* rhombohedral chromium(III) selenide in R3̄, rhombohedral, (0001) in-plane biaxial strain of +2.4%: GGA-PBE a-axis lattice constant 6.497 Å, lattice constant c 17.27 Å, D_calc 5.381 g cm⁻³, average nearest-neighbor distance ⟨d_NN⟩ 2.549 Å, minimum distance from Cr to its nearest neighbors 2.545 Å, distance from Cr to its farthest first-shell neighbor 2.581 Å; vs lab value: unstrained Cr2Se3 (M (monoclinic, I2/m), C2/m): density = 5.84 g/cm³ (X-ray density); unstrained Cr2Se3 (R-3): a = 6.25, c = 17.28 Å (diffraction)